Simulation summary

Compound	Symmetry	observed	Method	Volume [Å³ per atom]
Nd₂Te₃	Pnma	volume 31.72 Å³/atom (153 K, diffraction)	rev-vdW-DF2	32.2
A15 V3Ge	Pm-3n	volume 13.48 Å³/atom (diffraction)	PET-OMat (a learned potential that was trained on PBE), at its own relaxed structure and not DFT's	13.5
rocksalt EuS	-	volume 26.58 Å³/atom (diffraction)	PBEsol, at 300 K with vibrations, on the crystal relaxed again in that	23.8
Mn2Al3Si3O11(OH)3	P21/m	volume 9.33 Å³/atom (diffraction)	optB86b-vdW	9.2
spinel ZnCr₂S₄	-	volume 17.72 Å³/atom (diffraction)	LAK	18.6
K₂PdSe₁₀	Pbam	-	r2SCAN+rVV10	29.0
BaMn₂As₂	I4/mmm	-	r2SCAN meta-GGA	23.4
millerite (NiS)	R3m	volume 13.96 Å³/atom (diffraction)	OFR2	13.5
CsSCN	Pnma	volume 26.31 Å³/atom (diffraction)	revTPSS	27.9
PbFeO(BO₃)	Pnma	volume 12.43 Å³/atom (diffraction)	r2SCAN+rVV10	12.3
PbB₄O₇	Pmn2₁	volume 8.58 Å³/atom (293 K, diffraction)	AM05	8.6
alpha-Sr₃(PO₄)₂	-	volume 12.69 Å³/atom (diffraction)	B3LYP	13.2